AlBiSe (No. 11); SCAN (remark: doubtful: it includes the strain energy of another functional's geometry); heat of formation -0.47 eV atom⁻¹
HfZrNi$_{2}$ (No. 38); GGA-PBEsol (remark: without LO-TO splitting); highest optical phonon frequency at Γ 227 cm⁻¹
chalcopyrite CdSnAs$_{2}$; DFT-LDA; volume 27.4 Å³/atom
Y$_{4}$P$_{3}$Sb (No. 65), at the lattice parameters of Y$_{4}$As$_{3}$Sb; r2SCAN+SOC; density of states within about 0.2 eV of the Fermi energy 0.078 states/eV per atom
LaAlGe (No. 191); GGA-PBEsol; basal-plane resistivity due to electron-phonon scattering at 300 K 50.47 uOhm cm; phonon-induced electrical resistivity in the c direction at 300 K 62.60 uOhm cm; λ 0.496; electron mean free path at 300 K 5.479 nm [measured: LaAlGe (body-centred tetragonal, LaPtSi type, I41md): resistivity = 68 μΩ cm (single crystal, 300 K)]
Ba2MgAlBO6 (R3m); PBEsol+D3(BJ); mean clamped-ion dielectric constant 3.654; static refractive index n(0) averaged over directions 1.912; birefringence Δn (n$_{e}$ − n$_{o}$) -0.047
Be4TeO3 (P-43m); PET-OMat-S (machine-learned potential) (remark: doubtful: the cell and its end members may not have kept one structure); energy of mixing ΔE$_{mix}$ (reference states: BeTe and BeO, both in space group F-43m) 722.4 meV atom⁻¹
ZnBeSi2As4 (I-4); PBEsol+D3; volume 19.7 Å³/atom
cubic CaZrF$_{6}$; GGA-PBEsol; volume 19.3 Å³/atom
MgZn$_{4}$Te$_{2}$Se$_{3}$ (No. 8); rev-vdW-DF2; average electron effective mass 0.09 m_e
In$_{3}$PAs$_{2}$ (No. 36); HSE; theoretical band gap 0.78 eV [measured: In3PAs2 (alloy, F-43m): band gap = 0.7 eV (0 K, transmission edge and photoluminescence)]
Cd$_{5}$Cu (No. 47); SG4; volume 19.1 Å³/atom
α-PbO2-type GeO$_{2}$ (No. 60); r²SCAN; lowest zone-center optical phonon frequency (negative if imaginary) 199.3 cm⁻¹; mean κ$_{lat}$ (T = 300 K) 28.61 W/(m·K); lattice thermal conductivity (κ$_{xx}$ + κ$_{yy}$ + κ$_{zz}$)/3 at 300 K with one isotope per element 29.68 W/(m·K) [measured: GeO2 (P42/mnm): thermal conductivity = 52.9 W/(m K) (film, 1100 nm, along c, 300 K, time-domain thermoreflectance)]
V$_{2}$MoRu (No. 225); r²SCAN; room-temperature resistivity 15.0 uOhm cm
MgYIr$_{4}$ (No. 216); GGA-PBEsol; heat of formation -0.50 eV atom⁻¹
rock-salt InN, +4.5% shear, axes [110] and [001]; r2SCAN+D3(BJ); elastic strain energy 10.79 meV atom⁻¹; shear stress τ 6.136 GPa